gamma-titanium aluminide (#123), [110] axis strained uniaxially by -1.6%
functional: PET-OMAD-S (machine-learned potential)
atomic volume: 15.7 Å³/atom

YSeH (P-6m2), +1.6% uniaxial strain along [11-20]
functional: AM05
strain energy per atom: 2.064 meV per atom
axial stress under uniaxial loading (tensile positive): 2.508 GPa

ScAl2N3 (I-4m2)
functional: SevenNet-0 (machine-learned potential)
atomic volume: 11.9 Å³/atom

RbYTe2 (R-3m)
functional: PBE0@PBE
calculated smallest direct gap: 3.660 eV

HfO2 (hafnium oxide) (#141), cell parameters taken from TiO2
functional: r2SCAN
calculated E_gap: 5.04 eV
experiment: unstrained HfO2 (amorphous): band gap 5.7 eV (electron energy loss spectroscopy)

BeWO4 (beryllium tungstate) (#216)
functional: PBE0@PBE
calculated E_gap: 7.15 eV

ordered LiAl0.5Ga0.5Te2 (#82)
functional: r2SCAN
electron effective mass m*: 0.49 m₀

D022 titanium trialuminide
functional: PBEsol
N(E) within ~0.2 eV of E_F: 0.430 states/eV per atom
avg. Fermi velocity v_F: 4.643 10⁵ m/s
free-carrier plasma energy averaged over all directions: 4.265 eV
free-carrier plasma energy in the ab plane: 4.383 eV
c-axis Drude plasma frequency: 4.018 eV
directionally averaged resistivity–mean free path product: 14.27 10⁻¹⁶ Ω m²

Li2O (Fm-3m), at 2.5 GPa
functional: PBEsol
remark: without LO-TO splitting
maximum zone-center phonon frequency (no LO-TO splitting): 554 cm-1
experiment: Li2O (antifluorite, Fm-3m) at ambient pressure: highest zone-centre phonon 520 cm⁻¹ (powder, Raman spectroscopy)

ordered In0.5Al0.5N (#166)
functional: PBE0@PBE
calculated E_gap: 3.67 eV
experiment: In0.5Al0.5N (alloy, wurtzite, P63mc): optical gap 2.56 eV (film, sputtered on sapphire, degenerate n-type 10^20-10^21 cm-3, Burstein-Moss shifted)

β-cristobalite-type germanium dioxide (#122)
functional: PBE
remark: doubtful: it includes the strain energy of another functional's geometry
formation energy: -1.60 eV per atom
experiment: GeO2 (phase not stated): formation enthalpy -580 kJ/mol (298 K)

LuAsO4 (I41/amd), on the lattice of LuVO4
functional: LDA
calculated E_gap: 3.88 eV

yttrium carbide YC6 (#221)
functional: TPSS
calculated E_gap: 0.00 eV

hcp Ag (P63/mmc)
functional: LDA
resistivity–mean free path product in the basal plane: 7.694 10⁻¹⁶ Ω m²
c-axis resistivity–mean free path product: 8.475 10⁻¹⁶ Ω m²

WSiC2 (#156)
functional: PBEsol
atomic volume: 11.5 Å³/atom

intermetallic TiAu2Al (#225)
functional: PET-OMAD-S (machine-learned potential)
remark: without LO-TO splitting
maximum zone-center phonon frequency (no LO-TO splitting): 227 cm-1

Cu (copper) (#225), [111] axis strained uniaxially by +1%
functional: LDA (VWN)
N(E) within ~0.2 eV of E_F: 0.296 states/eV per atom
avg. Fermi velocity v_F: 10.99 10⁵ m/s
free-carrier plasma energy averaged over all directions: 9.111 eV
free-carrier plasma energy in the ab plane: 9.118 eV
c-axis Drude plasma frequency: 9.096 eV
directionally averaged resistivity–mean free path product: 6.543 10⁻¹⁶ Ω m²
experiment: unstrained Cu (Fm-3m): plasma energy 8.9 eV, plasma energy 9.3 eV (bulk, Drude parameter), plasma energy 8.4 eV (300 K, infrared Drude fit)

intermetallic CaCu5 (#191)
functional: PET-OMAD-S (machine-learned potential)
bulk modulus B: 98 GPa

LiBaF3 (lithium barium fluoride) (#221), at a pressure of 2 GPa
functional: PET-OMat-S (machine-learned potential)
atomic volume: 12.9 Å³/atom

CaF2-type nickel disilicide, at a pressure of 8 GPa
functional: PBEsol
N(E) within ~0.2 eV of E_F: 0.289 states/eV per atom
avg. Fermi velocity v_F: 6.282 10⁵ m/s
free-carrier plasma energy averaged over all directions: 5.356 eV
directionally averaged resistivity–mean free path product: 13.21 10⁻¹⁶ Ω m²
experiment: NiSi2 (Fm-3m) at ambient pressure: plasma energy 4.6 eV

MgCNi3 (Pm-3m), at 12 GPa
functional: LDA
atomic volume: 9.9 Å³/atom

Al3AsSb2 (#156), [0001] axis strained uniaxially by +1.5%
functional: WC
harmonic mean of the directional hole effective masses: 0.177 m₀

zirconium hafnium carbide Zr2HfC (#194), cell parameters taken from Zr2RuC
functional: RPBE
N(E) within ~0.2 eV of E_F: 0.382 states/eV per atom

fluorite-type AuIn2, +2% strain along [110], no Poisson relaxation
functional: PBE
N(E) within ~0.2 eV of E_F: 0.352 states/eV per atom
avg. Fermi velocity v_F: 11.34 10⁵ m/s
strain energy per atom: 2.274 meV per atom
axial stress under uniaxial loading (tensile positive): 1.438 GPa

BAl2As2Sb (#119)
functional: PET-OMAD-S+D3(BJ) (machine-learned potential)
minimum optical phonon frequency ω_min at the Γ point (imaginary modes negative): 62.63 cm-1

zinc-blende aluminum antimonide, biaxial ε_∥ = +0.5%, (001) plane
functional: PET-OMat-S (machine-learned potential)
strain energy per atom: 0.298 meV per atom
average in-plane stress (tensile positive): 0.344 GPa

sodium indium sulfide NaInS2 (#166)
functional: PBEsol
elastic constant C44: 27.23 GPa
Voigt-Reuss-Hill Poisson ratio ν_VRH: 0.249
polycrystalline longitudinal sound velocity: 4.787 km s⁻¹
S-wave velocity of the polycrystalline material: 2.766 km s⁻¹
Debye temperature from elastic wave velocities: 332.8 K

TiAgAl2 (P4/mmm)
functional: PBEsol
theoretical density: 5.495 g/cm3
nearest-neighbor distance averaged over all atoms: 2.792 Å
cell parameter a: 2.870 Å
c lattice constant: 7.692 Å
mean bond length between the Ag site and its 12 nearest neighbours: 2.825 Å

intermetallic Pt2Cu (#164)
functional: SevenNet-l3i5 (machine-learned potential)
formation energy: -0.15 eV per atom

wurtzite BP (P63mc)
functional: PBE
harmonic mean of the directional hole effective masses: 0.366 m₀

Ta (Im-3m), +3% biaxial strain in the (001) plane
functional: PBEsol
remark: doubtful
strain energy per atom: 21.20 meV per atom

Heusler LiPd2Ge (Fm-3m), -1% uniaxial strain along [001]
functional: PBE
atomic volume: 14.1 Å³/atom